{"compound": "BeSiN2", "space_group": "Pmc21", "method": "DD-r²SCANH", "minimum direct energy gap less the fundamental gap with the dielectric-dependent hybrid DD-r²SCANH [eV]": 0.61}
{"compound": "Cs2UO4", "space_group": "Pbam", "method": "r²SCAN+rVV10", "net magnetic moment μ [μB/atom]": 0.0}
{"compound": "CuNbMo2Se6", "space_group": "Pm", "method": "r²SCAN+rVV10", "net magnetic moment μ [μB/atom]": 0.0}
{"compound": "Ba4Lu2ScHO7I2", "space_group": "I4mm", "method": "PBEsol ΔSCF, scaled to measurement", "estimated position of the lowest-energy 4f–5d absorption of trivalent cerium [eV]": 2.43}
{"compound": "beta-AgAlO2", "method": "HSE06", "calculated minimum vertical gap between the valence and conduction bands [eV]": 2.64, "calculated SOC-corrected band gap [eV]": 2.35, "lab value": "band gap = 2.95 eV (orthorhombic β)"}
{"compound": "BaThAl", "space_group": "R-3m", "method": "r²SCAN+rVV10", "highest magnetic moment on any atom [μB]": 0.15, "saturation magnetization [T]": 0.00, "absolute spin polarisation at the Fermi level [%]": 0.00, "E(lowest non-FM order) − E(FM) [meV per magnetic atom]": -6}
{"compound": "LaIr5", "space_group": "Imma", "method": "r2SCAN", "formation energy from the elements [eV per atom]": -0.4}
{"compound": "Pt2GeSi", "space_group": "P21/m", "method": "PBEsol", "ρ_calc [g/cc]": 13.10, "energy above the convex hull of competing phases [meV per atom]": -3, "electronic DOS g(E_F) [per eV per atom]": 0.25}